Simulation summary

With LDA, we obtain for LaLuO3 (P3m1) a volume per atom of 13.9 Å^3/atom.
With PBEsol, we obtain for MnP-type NiSi (-1% (010) biaxial strain) a volume per atom of 11.7 Å^3/atom. In experiments on unstrained NiSi (Pnma), the volume is 12.10 Å³/atom (diffraction).
With PET-OMat-S+D3(BJ) (machine-learned potential), we obtain for anatase TiO2 (I41/amd) (-1% uniaxial strain along [110]) an E$_{strain}$ of 0.614 meV per atom and an axial stress under uniaxial loading (tensile positive) of -1.673 GPa.
With PBE+D3(BJ), we obtain for VCl$_{2}$ (C2/m) (-2% (001) biaxial strain) a maximum site-projected spin moment of 2.435 μB, an E$_{strain}$ of 4.456 meV per atom and a mean in-plane stress (negative in compression) of -1.646 GPa.
With PW91, we obtain for Sn$_{2}$PbSi$_{2}$ (R3m) an average DOS within approximately ±0.2 eV of the Fermi level of 0.115 states/eV per atom.
With LDA, we obtain for LaRh$_{2}$Ge$_{2}$ (I4/mmm) (with the lattice vectors of LaNi$_{2}$Ge$_{2}$) an average DOS within approximately ±0.2 eV of the Fermi level of 0.650 states/eV per atom.
Calculations on the barium tin fluoride BaSnF6 (R-3) with PBE yield a crystallographic density D$_{x}$ of 3.364 g/cm^3, an average nearest-neighbor distance of 2.081 angstrom, an a of 6.271 angstrom, a unit-cell edge length c of 16.09 angstrom and an avg. NN distance at the Ba site (6 neighbors) of 2.621 angstrom.
With MACE-MPA-0 (machine-learned potential), we obtain for NbMo (Cmmm) (at 4 GPa) a lowest zone-centre optic mode frequency (negative when imaginary) of 181.2 cm⁻¹.
With RPBE, we obtain for GaAlPSb (R3m) an average DOS within approximately ±0.2 eV of the Fermi level of 0.028 states/eV per atom.
With r²SCAN, we obtain for Ba$_{2}$TiSnO$_{6}$ (P4/mmm) (remark: doubtful: it includes the strain energy of another functional's geometry) a formation energy of -2.95 eV atom⁻¹.
Calculations on InGa$_{3}$SeS$_{3}$ (P3m1) with r2SCAN+D3(BJ) yield a hole effective mass (harmonic mean over directions) of 0.385 m_e.
Calculations on rock-salt ScBi (Fm-3m) (+1% uniaxial strain along [111]) with PBE yield an average DOS within approximately ±0.2 eV of the Fermi level of 0.196 states/eV per atom, a Fermi-surface average of v$_{F}$ of 6.413 10⁵ m/s, an E$_{strain}$ of 0.499 meV per atom and an axial stress under uniaxial loading (tensile positive) of 0.574 GPa.
With PBE, we obtain for Ni$_{2}$AlGe (Fm$\bar{3}$m) (with the lattice vectors of Ni$_{2}$MnGe) (remark: without LO-TO splitting) a highest Γ-point phonon frequency of 283 cm⁻¹.
With WC, we obtain for ScGaN2 (P4/mmm) (-2.4% uniaxial strain along [100]) a volume per atom of 10.3 Å^3/atom.
Calculations on ZrAs (Fm-3m) with PET-MAD-S 1.6 (machine-learned potential) yield a Voigt–Reuss–Hill shear modulus of 54.62 GPa, a Young's modulus (Voigt–Reuss–Hill average) of 140.2 GPa, a single-crystal elastic constant C11 of 265.4 GPa, a single-crystal elastic constant C12 of 29.06 GPa and a single-crystal elastic constant C44 of 30.67 GPa.
Calculations on NbTaCo$_{6}$ (P4/mmm) with LDA yield a crystallographic density D$_{x}$ of 11.57 g/cm^3, an average nearest-neighbor distance of 2.514 angstrom, an a of 3.558 angstrom, a unit-cell edge length c of 7.115 angstrom and an avg. NN distance at the Nb site (12 neighbors) of 2.514 angstrom.